Simulation summary

At the r2SCAN+rVV10 level, IrSeBr (#31) shows an average volume per atom of 21.1 A^3/atom. At the r2SCAN level, Co3SnGeS2 (#166) shows an average volume per atom of 14.4 A^3/atom. At the r2SCAN level, AcAu2 (#141) shows an average volume per atom of 27.0 A^3/atom. At the HSEsol level, alpha-BiB3O6 shows an average volume per atom of 11.3 A^3/atom. In experiments on it, the volume is 11.13 Å³/atom (diffraction). According to HSE06+D3, CuHgSCl (#51) has an average volume per atom of 21.9 A^3/atom. Measurements on CuHgSCl (Pbam) find a volume of 22.36 Å³/atom (diffraction). At the PBE level, KTl2Bi (#225) shows an average volume per atom of 34.2 A^3/atom. At the HSEsol level, KAgS2 (#127) shows an average volume per atom of 24.2 A^3/atom. At the r2SCAN level, LiMnF3 (#221) shows an average volume per atom of 9.4 A^3/atom. At the HSE06 level, Li2MnO2 (#71) shows an average volume per atom of 9.8 A^3/atom. Experimentally, Li2MnO2 (P-3m1) has a volume of 9.38 Å³/atom (diffraction). At the PBE level, CsScBr4 (#88) shows an average volume per atom of 44.9 A^3/atom. At the PBE level, Fe2AlB2 (#127) shows an average volume per atom of 8.9 A^3/atom. In the lab, Fe2AlB2 (Cmmm) shows a volume of 9.28 Å³/atom (diffraction). At the r2SCANh level, CdS2O7 (P21/c) shows an average volume per atom of 16.6 A^3/atom. At the r2SCAN level, RbTaO3 (#12) shows an average volume per atom of 17.0 A^3/atom. At the r2SCAN level, Lu5Ir3B (#193) shows an average volume per atom of 19.4 A^3/atom. According to HSEsol, CsYCdSe3 (#63) has an average volume per atom of 30.8 A^3/atom. Experimentally, it has a volume of 30.91 Å³/atom (153 K, diffraction). According to PBE, Rh7Ga3 (#12) has an average volume per atom of 14.2 A^3/atom. At the r2SCAN level, TaCoSi (#62) shows an average volume per atom of 13.0 A^3/atom. According to r2SCAN+rVV10, BaHgGe2Se6 (#1) has an average volume per atom of 27.6 A^3/atom. According to r2SCAN+rVV10, Hf4C3Br2 (#166) has an average volume per atom of 16.2 A^3/atom. At the PBE level, CsMn2SnS6 (Cmcm) shows an average volume per atom of 27.9 A^3/atom. According to PBEsol, Ti5VGa2 (Pm) has an average volume per atom of 15.2 A^3/atom. According to r2SCAN+U, Sr2MnO3(OH) (P21) has an average volume per atom of 12.5 A^3/atom. According to r2SCAN+U, TlFeCrO5 (#46) has an average volume per atom of 17.4 A^3/atom. According to PBE, Sc2TiNi2Si3 (#63) has an average volume per atom of 15.1 A^3/atom.